DFT results

Al2 Co3 Ta3 (space group R32, #155) by MACE-MPA-0 (machine-learned potential) (remark: without LO-TO splitting) -> highest phonon wavenumber at q = 0 (without LO–TO splitting) 285 cm-1
Au5 Cu5 Sn2 (space group P2, #3), at 10 GPa by GGA-PBEsol -> mean density of states in a window of roughly ±0.4 eV centred on E$_F$ 0.278 states/eV per atom
FeB-type HfSi (space group Pnma, #62) by DFT-LDA -> average volume per atom 16.4 Å³/atom [measured: volume = 16.97 Å³/atom (diffraction)]
Al1 Ga1 Ni1 Pt2 Ti1 (space group Amm2, #38) by r²SCAN -> average volume per atom 14.2 Å³/atom
Ag3 Cr1 F7 (space group Cm, #8) by r²SCAN -> net magnetic moment μ 0.18 μB per atom
TiFeGa (space group I4mm) by BLYP -> net magnetic moment μ 0.28 μB per atom
Be1 Mn1 Te2 (space group I$\bar{4}$2d, #122) by GGA-PBEsol -> m$_h$* (harmonic average over directions) 0.688 m0, maximum site-projected spin moment 4.018 μB, median of the energy distribution of optical transitions 4.056 eV
Pt1 Rh3 Y4 (space group P4/mmm, #123) by MACE-MPA-0 (machine-learned potential) -> formation enthalpy -0.94 eV per atom